{"compound": "Sn3SSe2", "space_group": "P-3m1", "system": "(10-10) slab, 10.8 Å slab", "method": "LAK", "electron affinity [eV]": 3.94}
{"compound": "Al10Ga2C3", "space_group": "C2", "method": "PBE+D3", "remark": "doubtful: it includes the strain energy of another functional's geometry", "formation energy [eV/atom]": 0.30}
{"compound": "Pb2SSe", "space_group": "P4/mmm", "system": "neutral antisite Se on the Pb sublattice (next to 4 S and 2 Se), 32-atom supercell, elemental reference states", "method": "GGA-PBE", "remark": "doubtful: it includes the strain energy of another functional's geometry", "formation energy [eV]": 2.73}
{"compound": "In6As3SbP2", "space_group": "P31m", "method": "GGA-PBE", "remark": "doubtful: it includes the strain energy of another functional's geometry", "energy of mixing from In2AsSb and In2AsP in the P3m1 structure [meV/atom]": -3.837}
{"compound": "Be2B", "system": "(111)-oriented slab, thickness of about 11 Å, with substitution of the outermost Be by Ti", "method": "GGA-PBE", "magnetic moment [μB/atom]": 0.14}
{"compound": "YBiO2Cl2", "system": "nanosheet", "method": "MACE-MPA-0 (machine-learned potential)", "remark": "doubtful: the cell and its end members may not have kept one structure", "energy of mixing from BiOCl and YOCl as such sheets [meV/atom]": 3.157}
{"compound": "Fe5CoPd2Ni2", "space_group": "P2/m", "system": "neutral antisite Fe on the Ni sublattice, 30 atoms per supercell", "method": "GGA-PBE", "density of states within about 0.4 eV of the Fermi level [states/eV per atom]": 0.881, "spin polarisation near the Fermi level [%]": -58.78, "net spin moment of the cell [μB]": 54.28, "largest spin moment on one atom [μB]": 2.829}
{"compound": "GaAl2N3", "space_group": "Cmc21", "system": "neutral Al-on-Ga antisite, 24-atom cell, from the pure elements", "method": "r²SCAN", "remark": "doubtful: it includes the strain energy of another functional's geometry", "formation energy [eV]": -1.98}
{"compound": "4H-SiC", "system": "neutral antisite C on the Si sublattice (site 2 of 2), 32 atoms per supercell", "lab value": "undoped SiC (4H, P63mc): band gap 3.26 eV (300 K)", "method": "LDA", "theoretical widest gap near the Fermi level [eV]": 1.506, "theoretical gap between filled and empty levels [eV]": 1.506}
{"compound": "GaAlP2", "space_group": "P3m1", "system": "(11-20) slab, 7.8 Å slab", "method": "GGA-PBE", "surface energy [J/m2]": 0.72}
{"compound": "TiO2-II", "space_group": "Pbcn", "system": "(100) slab, 4.6 Å slab", "lab value": "TiO2 (rutile, P42/mnm): mean surface energy 2.2 J/m² (surface enthalpy)", "method": "Buckingham (force field)", "surface energy [J/m2]": 2.42}
{"compound": "CuSnO2", "space_group": "P4mm", "method": "PBE+D3(BJ)", "density of states within about 0.2 eV of the Fermi level [states/eV per atom]": 0.452, "mean Fermi velocity [10⁵ m/s]": 3.312}
{"compound": "Ba2TiSnO6", "space_group": "Fm-3m", "method": "rigid-ion Morse (force field)", "volume [Å³/atom]": 13.4}
{"compound": "NiCu2Zn", "space_group": "P4/mmm", "system": "neutral missing Cu atom, (001) biaxial strain ε = -1.6%, 32-atom cell, relative to the pure elements", "method": "PET-OMAD-S (machine-learned potential)", "formation energy [eV]": 1.17}
{"compound": "CrSeTe", "space_group": "P3m1", "method": "rev-vdW-DF2", "lattice constant a [Å]": 3.604, "lattice constant c [Å]": 6.032}
{"compound": "NiS", "space_group": "Fm-3m", "lab value": "NiS (hexagonal NiAs-type, low-temperature phase, P63/mmc): band gap 0.15 eV (single crystal, optical reflectivity)", "method": "LDA", "theoretical band gap [eV]": 0.00}
{"compound": "Pb5SSe2Te2", "space_group": "R3m", "method": "PET-MAD-S 1.6 (machine-learned potential)", "shear modulus (Hill average) [GPa]": 22.51, "Young's modulus (Hill average) [GPa]": 57.90, "elastic constant C11 [GPa]": 74.03, "elastic constant C12 [GPa]": 25.29, "elastic constant C13 [GPa]": 36.32, "elastic constant C33 [GPa]": 62.32}
{"compound": "beta-HgS", "space_group": "F-43m", "lab value": "volume 25.05 Å³/atom (diffraction)", "method": "MACE-MPA-0 (machine-learned potential)", "volume [Å³/atom]": 27.1}
{"compound": "Ni8Al4BiSb3", "space_group": "Cm", "method": "LDA", "density of states within about 0.4 eV of the Fermi level [states/eV per atom]": 0.389, "energy of mixing from Ni2AlBi and Ni2AlSb in the Pmn21 structure [meV/atom]": 7.950}
{"compound": "In4Se3S", "system": "Cd substituting for In (site 4 of 4) in a sheet, 25% Cd", "method": "PBEsol+D3(BJ)", "remark": "doubtful", "work function [eV]": 5.76}
{"compound": "wurtzite ZnSe", "space_group": "P6_3mc", "system": "(10-10) slab, 14.0 Å slab", "lab value": "ZnSe (F-43m): electron affinity 4.09 eV (300 K)", "method": "HSE06@PBE", "electron affinity [eV]": 3.89}
{"compound": "TaCuAl10", "space_group": "P-1", "system": "neutral C interstitial defect, 36-atom supercell, elemental reference states", "method": "GGA-PBE", "remark": "doubtful: it includes the strain energy of another functional's geometry", "formation energy [eV]": 1.06}
{"compound": "LaCoSi", "space_group": "P4/nmm", "method": "LDA", "remark": "doubtful: it includes the strain energy of another functional's geometry", "formation energy [eV/atom]": -0.72}
{"compound": "BaSb2O6", "space_group": "P-31m", "system": "neutral missing O atom, 27 atoms per supercell", "method": "HSE06@PBE", "theoretical widest gap near the Fermi level [eV]": 2.542, "theoretical gap between filled and empty levels [eV]": 2.542}